Simulation summary

TlVO2F2 (Pmc21) / HSE06 / calculated E_g 3.42 eV
alpha-GeSe (Pnma) / vdW-DF-cx / calculated E_g 0.00 eV; vs measured: band gap 1.13 eV (single crystal, room-temperature absorption)
Cs2PdCl4 (cesium tetrachloropalladate(II)) (P4/mmm) / HSE06 / calculated E_g 3.36 eV
Ag2GaSe2Br (I-4m2) / HSE06 / calculated E_g 1.13 eV
K2TlTaS4 (Cmc2_1) / r²SCAN+rVV10 / calculated E_g 2.75 eV
InGa2Se3 (P1) / HSE06 / calculated E_g 1.57 eV
CaHF (F-43m) / HSE06 / calculated E_g 6.18 eV
Rb2WS4 (rubidium tetrathiotungstate) (Pnma) / r²SCAN / calculated E_g 2.25 eV